Calculated properties

[r2SCAN meta-GGA] ordered NiSi0.25Ge0.75 [Pm], sheared by +1.2% between the [001] and [100] axes: density of states within about 0.2 eV of the Fermi level = 0.266 states/eV per atom
[SevenNet-l3i5 (machine-learned potential)] ordered LiTa0.5Nb0.5S3 [R3] (remark: without LO-TO splitting): top optical phonon = 436 cm-1
[MACE-MPA-0 (machine-learned potential)] zinc-blende gallium monoarsenide, +2% [111] uniaxial strain: lowest optical phonon at the zone centre (negative if imaginary) = 240.8 cm⁻¹
[DFT-LDA] lithium chloride [P6_3mc] (remark: without LO-TO splitting): top optical phonon = 378 cm-1; vs experiment: LiCl (Fm-3m): highest zone-centre phonon 201 cm⁻¹ (film, far-infrared transmission)